Computed values

When Pb$_{3}$SnS$_{4}$ (space group C2/m) is calculated with HSE06, the computed electronic band gap is 0.60 eV.

When LuCoC$_{2}$ (space group Amm2) (+1.5% shear strain between [001] and [010]) is calculated with HSE06, the computed electronic band gap is 0.00 eV. When unstrained LuCoC2 (Amm2) is measured, the band gap is 0 eV (a metal, no gap).

When NaSr$_{2}$LaSe$_{4}$ (space group P2/m) (-1.5% biaxial strain in the (001) plane) is calculated with MS1, the computed electronic band gap is 1.90 eV.

When MgCd$_{2}$ZnSe$_{4}$ (space group P$\bar{4}$2m) is calculated with EV93, the computed electronic band gap is 1.85 eV.

When MgNbNi$_{2}$ (space group P4/mmm) is calculated with HSEsol, the computed electronic band gap is 0.00 eV.

We ran HSE06 on AuBe5-type ZrCu$_{5}$ and found that its computed electronic band gap is 0.00 eV.

We ran HSE06 on AlGa$_{3}$GeAs$_{2}$Se (space group Cm) and found that its computed electronic band gap is 1.50 eV.

When HfSn$_{4}$Se$_{10}$ (space group P$\bar{3}$m1) is calculated with r2SCAN0, the computed electronic band gap is 2.07 eV.

When VF2Cl2 (space group P2/c) (at 1.5 GPa) is calculated with HSE06+D3(BJ), the computed electronic band gap is 2.18 eV.

When Mg$_{3}$AlGaSe$_{6}$ (space group R3m) (+3% uniaxial strain along [1-100]) is calculated with HSE06+D3(BJ), the computed electronic band gap is 0.57 eV.

We ran HISS on InGa$_{3}$P$_{3}$Sb (space group R3m) (on the lattice of InAl3P3Sb) and found that its computed electronic band gap is 0.68 eV.

When RbHg$_{2}$InSe$_{4}$ (space group I222) (on the lattice of CsHg2InSe4) is calculated with r2SCAN, the computed electronic band gap is 1.92 eV.

We ran optB88-vdW on rock-salt indium(III) nitride (space group Fm$\bar{3}$m) (+3% uniaxial strain along [110], other dimensions held) and found that its computed electronic band gap is 0.00 eV. As measured, unstrained InN (P63mc) has a band gap of 0.7 eV (300 K, direct).

When CuCrSe2 (space group R3m) (at 5 GPa) is calculated with HSE12, the computed electronic band gap is 0.84 eV.

When PbSnF$_{4}$ (lead tetrafluorostannate) (space group Amm2) is calculated with HSE06 (remark: doubtful: it relaxed to a cell whose proportions differ from the given one's by over 8%), the computed electronic band gap is 4.41 eV. When PbSnF4 (fluorite, Fm-3m) is measured, the band gap is 3.5 eV (quenched to room temperature).

We ran evGW@r2SCAN on MgCu2HfTe4 (space group I-42m) and found that its computed electronic band gap is 1.77 eV.